First-principles data

BaY₂NiO₅ (Immm, No. 71); r²SCAN+U; volume 14 Å³ per atom [measured: volume = 13.63 Å³/atom (294 K, diffraction)]
La4Ti3O12 (R-3); DFT-r2SCAN; density 6.32 g/cm³; energy above competing phases 10 meV/atom; cohesive energy 7.00 eV/atom
GaGeS₃ (P3̄1m, No. 162); r²SCAN+rVV10; formation energy -0.5 eV per atom
Ag₂CdSiSe₄ (I4̄2m, No. 121); DFT-HSE06; theoretical band gap 1.4 eV
BaCuScTe₃ (Cmcm, No. 63); r²SCAN+rVV10; lattice thermal conductivity in its best direction at 300 K by the Boltzmann equation in r2SCAN 2.91 W/(m K)
A15 Mo₃Ir, (321) facet; DFT-PBEsol; work function 4.4 eV
BaAu₃Bi₃ (P6₃/m, No. 176); DFT-r2SCAN; formation energy -0.4 eV per atom
alpha-tungsten silicide; DFT-PBEsol; logarithmic mean energy of the phonons that couple, with spin-orbit coupling 23.7 meV; product of λ and the phonons' mean square energy, with spin-orbit coupling 81 meV²
Cu₂ZnSiTeS₃ (P1, No. 1); DFT-r2SCAN; electronic permittivity by r2SCAN 7.82
Sc₅SnTe₅ (C2/m, No. 12), (001) facet; r²SCAN+rVV10; work function 4.3 eV
CaO (burnt lime); DFT-r2SCAN; lattice thermal conductivity in its best direction at 300 K by the Boltzmann equation in r2SCAN 28.25 W/(m K)
SrB4O7 (Pmn21); DFT-HSE06; net magnetic moment 0.0 μB per atom
C₆H₂F₄ (tetrafluorobenzene) (P2₁/c, No. 14); r²SCAN+D4; density 1.90 g/cm³; energy above competing phases 319 meV/atom
CdSiAsP (Cc, No. 9); r²SCAN+rVV10; bulk modulus 78 GPa
V₇Zn (R3̄m, No. 166); DFT-r2SCAN; density 6.55 g/cm³; energy above competing phases 24 meV/atom; cohesive energy 4.27 eV/atom; states at Fermi level 0.95 per eV per atom
WAs14O24 (P1); G₀W₀@r²SCAN; electrons' onset of fast impact ionisation by G0W0 8.97 eV; theoretical band gap by G0W0, as the ionisation rates use it 6.37 eV; holes' onset of fast impact ionisation by G0W0 9.3 eV; lifetime of electrons 15 eV above the conduction bottom by G0W0 1.30 fs